crystal; space group; case; functional; remark; result; experimental value
SbInSeTe2; R3m, #160; constrained to the SbGaSeTe2 lattice; LDA; -; average DOS within approximately ±0.2 eV of the Fermi level 0.134 states/eV per atom; -
fcc gold; -; -; PET-OMat-S (machine-learned potential); -; volume 17.9 Å³ per atom; volume 16.96 Å³/atom (diffraction)
CsLiH4SO5; Cm, #8; -3% isotropic strain within the (001) plane; PBE; -; "lowest ω_opt(Γ) (< 0 if imaginary) 44.46 cm⁻¹; average ε∞ 2.455; orientationally averaged refractive index in the long-wavelength limit 1.567"; -
ordered Ge1.5Si1.5N4; P-6, #174; -; PBE+D3; -; calculated smallest valence-to-conduction band gap at the same k-point 3.451 eV; -
Hf3NbTi2C6; C2/m, #12; -0.5% isotropic strain within the (001) plane; PBE; -; "longest Ti bond length in the first coordination shell 2.234 Å; strain perpendicular to the (001) plane 0.267 %"; -
Pb2SnTiO6; P4/mmm, #123; -; PBE; doubtful; CBM effective mass 0.73 m_e; -
Sn2S2SeTe; P3m1; +1% biaxial strain in the (0001) plane; r²SCAN+rVV10; -; average DOS within approximately ±0.2 eV of the Fermi level 0.199 states/eV per atom; -
ordered InSe0.75S0.25; P3m1, #156; -1.5% isotropic strain within the (0001) plane; PET-MAD-S 1.6+D3(BJ) (machine-learned potential); -; "strain energy 3.729 meV atom⁻¹; average of the two in-plane principal stresses (tension taken as positive) -1.437 GPa"; -
CoNiSn2; Pmm2, #25; +2.4% [100] uniaxial strain; r2SCAN; -; calculated electronic band gap 0.00 eV; -
TiSiC2; R3m, #160; -; TPSS; -; calculated smallest valence-to-conduction band gap at the same k-point 1.411 eV; -
NbMoV2O8; Pmmm, #47; +1.6% isotropic strain within the (001) plane; PBE; -; "average DOS within approximately ±0.4 eV of the Fermi level 0.538 states/eV per atom; near-EF spin polarization 63.90 %; maximum spin magnetic moment on a single atom 1.287 Bohr magnetons; strain energy 8.109 meV atom⁻¹; average of the two in-plane principal stresses (tension taken as positive) 7.440 GPa"; -
ordered Y3Sc0.5Al0.5N4; C2/m, #12; -; PET-OMat-S (machine-learned potential); -; volume 13.6 Å³ per atom; -
ordered PtSi0.25Ge0.75; Pm, #6; +2% isotropic strain within the (100) plane; optB88-vdW; -; volume 17.3 Å³ per atom; -
KYAg10; P6/mmm; -0.8% uniaxial strain along [1-100]; PET-OMAD-S (machine-learned potential); -; volume 20.1 Å³ per atom; -
Fe3SSe2; P6_3/mmc, #194; -; PBE; -; "average DOS within approximately ±0.4 eV of the Fermi level 1.092 states/eV per atom; near-EF spin polarization -46.70 %; maximum spin magnetic moment on a single atom 2.718 Bohr magnetons; ΔE relative to the P-6m2 configuration -4.695 meV atom⁻¹"; -
Ru4Co3; R3; at 10 GPa; PBEsol; -; average DOS within approximately ±0.2 eV of the Fermi level 1.331 states/eV per atom; -